Computed values

Mn3Ir4Ga in Pmmm, -2.4% biaxial strain in the (001) plane, other dimensions held by PBEsol+DMFT -> calculated energy band gap 0.00 eV
Sn5SSe3Te in I4mm, uniaxial [001] strain of +1% by HSE06 hybrid DFT -> calculated energy band gap 0.20 eV
Bi6Sn3Ce2La in C2/m, uniaxial [010] strain of +3%, laterally clamped by DFT (PBEsol) -> calculated energy band gap 0.00 eV
ordered Nb3Al0.5Ga0.5 in Pm-3 by HSE03 -> calculated energy band gap 0.00 eV
C7H10Se5 in P1 by B3LYP -> calculated energy band gap 2.76 eV
B20 cobalt monosilicide in P213, uniaxial [111] strain of +2%, laterally clamped by DFT-LDA -> calculated energy band gap 0.00 eV
Ag2GeS3 in Cmc21, +2.4% biaxial strain in (100), no Poisson relaxation by GW (G0W0@r2SCAN) -> calculated energy band gap 1.51 eV; vs measured: unstrained Ag2GeS3 (Cmc21): band gap = 1.98 eV (optical absorption edge)
TiHfS3Se in Pm, (100) biaxial strain, ε = +0.5% by r2SCAN+D3(BJ) -> calculated energy band gap 0.38 eV
InSb3S2Te4 in Pm by r2SCAN50 -> calculated energy band gap 2.20 eV
PbBa2Te3 in P-3m1 by rSCAN -> calculated energy band gap 1.99 eV
elpasolite SmNaCs2Cl6, at 2 GPa by r2SCAN meta-GGA -> calculated energy band gap 0.00 eV; vs measured: SmNaCs2Cl6 (Fm-3m): optical gap = 4.71 eV (nanostructure, UV-vis absorption)
Ni14PtFe in Amm2, (100) biaxial strain, ε = -1.5% by HSE06 hybrid DFT -> calculated energy band gap 0.00 eV
CoPt7 in Fm-3m by optB86b-vdW -> calculated energy band gap 0.00 eV
YSc2Te3 in P-3m1 by HSE06 hybrid DFT -> calculated energy band gap 0.00 eV
NaIn2LaP2 in P-3m1 by HSE06 hybrid DFT -> calculated energy band gap 0.00 eV
YLuCl2Br4 in C2, -0.75% biaxial strain in the (001) plane by r2SCANh -> calculated energy band gap 5.28 eV
C14N2H6SeS in P1, at 1.5 GPa by TASK -> calculated energy band gap 1.77 eV
TiSi2-type Al2Ru, (001) biaxial strain, ε = -2% by TASK (remark: doubtful: the gap is so narrow that the bands may be crossed or inverted) -> calculated energy band gap 0.10 eV; vs measured: unstrained Al2Ru (Fddd): band gap = 0.3 eV (polycrystal, 95% dense, Arrhenius fit of resistivity above 500 K)
Bi2NiCs2 in Cmcm, lattice parameters set to Cs2PdBi2 values by HSE06 hybrid DFT -> calculated energy band gap 1.03 eV
NiRu3Hf8 in P4/mmm by DFT-LDA -> calculated energy band gap 0.00 eV
As2S2Te in I4/mmm, on the lattice of Sb2S2Te by HSE06 hybrid DFT -> calculated energy band gap 0.00 eV
RuCa4O6 in R-3c, uniaxial [0001] strain of -2.4% by HSE06 hybrid DFT -> calculated energy band gap 1.57 eV
Al3Ag3Ni in R3m by v2-sregTM -> calculated energy band gap 0.00 eV
Ti5TeS3 in Cm by r2SCAN meta-GGA -> calculated energy band gap 0.00 eV
α-stannous oxide in P4/nmm by DFT-LDA (remark: doubtful: the gap is so narrow that the bands may be crossed or inverted) -> calculated energy band gap 0.05 eV; vs measured: band gap = 0.7 eV (indirect, approximate)
Ni2Cr in Fmmm by rSCAN -> calculated energy band gap 0.00 eV
ordered Ir2Si0.5Ge0.5 in Pmn21, lattice parameters set to Co4SiGe values by HSE06 hybrid DFT -> calculated energy band gap 0.00 eV
Y4SnWS2 in P2/m by HSE06 hybrid DFT -> calculated energy band gap 0.00 eV
SbInO3 in Pnma, shear strain of +3.6% between the [010] and [001] directions by evGW0@r2SCAN -> calculated energy band gap 3.09 eV
SiS2 (silicon disulfide) in I4/mcm by rev-vdW-DF2 -> calculated energy band gap 2.48 eV
Ni2Hf2SiGe3 in Amm2 by DFT-LDA -> calculated energy band gap 0.00 eV
GdAgOSe in P4/nmm by r2SCAN meta-GGA -> calculated energy band gap 1.45 eV